With r2SCAN, we obtain for TaCa2N3 (C2/c) a G of 45 GPa and a Young's modulus E of 114 GPa.

Calculations on Be2MgSeS2 (Imm2) with r2SCAN+rVV10 yield a G of 40 GPa and a Young's modulus E of 103 GPa.

With r2SCAN, we obtain for AcRaS2 (R-3m) a G of 31 GPa and a Young's modulus E of 78 GPa.

Calculations on BeAl2C2 (P-4m2) with r2SCAN yield a G of 143 GPa and a Young's modulus E of 335 GPa.

With r2SCAN, we obtain for TiCu2Zn (Fm-3m) a G of 60 GPa and a Young's modulus E of 159 GPa.

Calculations on KLa3Te4 (R-3m) with r2SCAN+rVV10 yield a G of 20 GPa and a Young's modulus E of 51 GPa.

With r2SCAN, we obtain for PtRe (R-3m) a G of 172 GPa and a Young's modulus E of 442 GPa.

Calculations on Ir2KO4 (P2_1/m) with r2SCAN yield a G of 34 GPa and a Young's modulus E of 91 GPa.

With r2SCAN, we obtain for AlMgF5 (C2/c) a G of 51 GPa and a Young's modulus E of 120 GPa.

Calculations on Mo11CoSr12O48 (C2) with r2SCAN+U yield a G of 35 GPa and a Young's modulus E of 90 GPa.

Calculations on IrKS2 (P-3m1) with r2SCAN yield a G of 44 GPa and a Young's modulus E of 111 GPa.

With r2SCAN+rVV10, we obtain for RhPtTe3 (P6_3mc) a G of 35 GPa and a Young's modulus E of 91 GPa.

Calculations on SnInPt (P4/nmm) with r2SCAN yield a G of 32 GPa and a Young's modulus E of 88 GPa.

With r2SCAN, we obtain for CoGeTeO6 (P4_2nm) a G of 106 GPa and a Young's modulus E of 273 GPa.

Calculations on chalcopyrite SnMgAs2 with r2SCAN yield a G of 25 GPa and a Young's modulus E of 65 GPa.

With r2SCAN, we obtain for Ti10Ge5N18 (Cm) a G of 119 GPa and a Young's modulus E of 298 GPa.

With r2SCAN, we obtain for Ga2Se3 (gallium(III) selenide) (P6_1) a G of 23 GPa and a Young's modulus E of 56 GPa. Experimentally, Ga2Se3 (F-43m) has a Young's modulus of 60.5 GPa (Berkovich nanoindentation).

Calculations on MgNaSbO4 (Pbcn) with r2SCAN yield a G of 68 GPa and a Young's modulus E of 171 GPa.

Calculations on Lu2Al2C3 (R-3m) with r2SCAN yield a G of 125 GPa and a Young's modulus E of 294 GPa.

Calculations on As2Se2S (C2/m) with r2SCAN+D4 yield a G of 18 GPa and a Young's modulus E of 44 GPa.

Calculations on Ta4CsTe8 (P-6m2) with r2SCAN+rVV10 yield a G of 13 GPa and a Young's modulus E of 34 GPa.

Calculations on Al3BC3 (P6_3/mmc) with r2SCAN yield a G of 62 GPa and a Young's modulus E of 166 GPa. When Al3BC3 (phase not stated) is measured, the shear modulus is 64 GPa (ceramic) and the Young's modulus is 163 GPa (ceramic).

With r2SCAN+rVV10, we obtain for β-MnO2 (P42/mnm) a G of 109 GPa and a Young's modulus E of 288 GPa.

With r2SCAN, we obtain for PdCaC3 (P6/mmm) a G of 69 GPa and a Young's modulus E of 174 GPa.

With r2SCAN, we obtain for HfSm2N3 (P2_1/m) a G of 135 GPa and a Young's modulus E of 328 GPa.

With r2SCAN, we obtain for Ga12Ba32O (P1) a G of 8 GPa and a Young's modulus E of 19 GPa.

With PBEsol, we obtain for BiPd7Mg4 (P4/nmm) a G of 31 GPa and a Young's modulus E of 81 GPa.

With r2SCAN, we obtain for MgTiGaB3 (P-3m1) a G of 90 GPa and a Young's modulus E of 223 GPa.

With r2SCAN, we obtain for TiAlLaSrO6 (F-43m) a G of 126 GPa and a Young's modulus E of 313 GPa.

Calculations on BaLaTi4As4O2 (P4/mmm) with r2SCAN yield a G of 40 GPa and a Young's modulus E of 105 GPa.

Calculations on Li2GdScNb20O32 (P1) with r2SCAN yield a G of 57 GPa and a Young's modulus E of 149 GPa.

Calculations on Zn2BaAs2 (P-3m1) with r2SCAN+rVV10 yield a G of 35 GPa and a Young's modulus E of 88 GPa.